First-principles data

Q: What does DFT-PBEsol give for RbYS2 (P6_3/mmc) ((10-10) in-plane biaxial strain of +2.25%)?
A: The volume is 27.2 A^3/atom.
As measured, unstrained RbYS2 (R-3m) has a volume of 26.95 Å³/atom (302 K, diffraction).

Task: estimate the optB88-vdW result for BaCa2LaAu (P4/mmm).
Answer: density of electronic states g(E) within roughly 0.2 eV on either side of the Fermi level 1.114 states/eV per atom

Task: estimate the DFT (LDA) result for CsCaCO3F (P-6m2).
Answer: electron effective mass m* 0.51 m0

Q: What does rVV10 give for HgPtCl6 (C2/m) (+1.5% uniaxial strain along [001])?
A: The strain energy per atom is 0.433 meV/atom and the longitudinal stress in uniaxial tension (+) or compression (−) is 0.367 GPa.

Q: What does DFT-r2SCAN give for Cs5CuO2Te (P4/mmm)?
A: The a-axis length is 5.973 Å, the lattice parameter c is 9.538 Å, the crystal density is 4.332 g/cc, the average nearest-neighbor distance is 2.705 Å, the shortest Cs–neighbor distance in the first coordination shell is 2.981 Å and the maximum distance from Cs to its first-shell neighbors is 3.009 Å.

Q: What does DFT-HSE06 give for CuPt-type InAlP2 ((0001) in-plane biaxial strain of -3%)?
A: The volume is 21.9 A^3/atom.

Q: What does TASK give for LiIrS2 (P-3m1) (remark: doubtful)?
A: The electron effective mass m* is 0.62 m0.

Task: estimate the PBEsol+DMFT result for Ti3W3Au2 (R32) (remark: doubtful: differences from other cells or methods may come from unequal k-meshes, smearings or other settings).
Answer: ratio of the quasiparticle effective mass to the band mass 1.076

Q: What does DFT-r2SCAN give for Cu3NbSe3Te (R3m)?
A: The hole eff. mass (directional harmonic avg.) is 0.542 m0.

Task: estimate the PET-OMAD-S (machine-learned potential) result for PbGeSi4 (Imm2).
Answer: G_VRH 32.27 GPa, modulus of elasticity (Hill average) 83.42 GPa, polycrystalline Poisson's ratio ν (Hill average) 0.293, longitudinal acoustic velocity (polycrystalline average) 4.849 km/s, S-wave velocity of the polycrystalline material 2.625 km/s and elastic Debye temperature θD 305.9 K

Task: estimate the PET-OMat-S (machine-learned potential) result for low-temperature orthorhombic sodium cyanide (Pmmn).
Answer: enthalpy of formation -0.27 eV atom⁻¹
When NaCN (Fm-3m) is measured, the formation enthalpy is -87.5 kJ/mol, or -0.302 eV/atom (298 K).

Task: estimate the DFT-PBEsol result for InAl3Sb2P2 (P3m1) (remark: without LO-TO splitting).
Answer: maximum zone-center phonon frequency (no LO-TO splitting) 425 1/cm